DFT results

Formula  Space group  Case  Method  Result  experiment
orthorhombic MgRhCuGa  Pmmm  -  optB86b-vdW  volume 14.0 Å³ per atom  -
orthorhombic TiAl2  Cmcm  constrained to the MoAl2 lattice  r²SCAN  electron-phonon coupling constant λ 0.297; electrons' mean free path at 300 K 7.422 nm  -
tetragonal SrMgPt2Al  I-4m2  -  HSE06  volume 20.7 Å³ per atom  -
BaSn3Te4  Pm-3m  -  GGA-PBEsol  shear modulus (Hill average) 20.90 GPa; Young's modulus (Hill average) 53.88 GPa; highest zone-centre vibration of the computed cell 161.7 cm⁻¹; Poisson's ratio (Hill average) 0.289; longitudinal speed of sound in a polycrystal 3.397 km/s; transverse speed of sound in a polycrystal 1.850 km/s  -
tetragonal Ni2InAuSn2  P-4m2  -  HISS  lowest optical phonon at the zone centre (negative if imaginary) 72.87 cm⁻¹  -
InAl2P3  I-4m2  -1% biaxial strain in the (001) plane  r²SCAN  strain normal to the (001) plane 1.019 %  -
fergusonite lanthanum niobate  C2/c  +2% (010) biaxial strain  GGA-PBEsol  volume 13.9 Å³ per atom  unstrained LaNbO4 (C2/c): volume 13.95 Å³/atom (diffraction)
Si2CGe  Fmm2  -2.4% uniaxial strain along [001]  r²SCAN  volume 16.2 Å³ per atom  -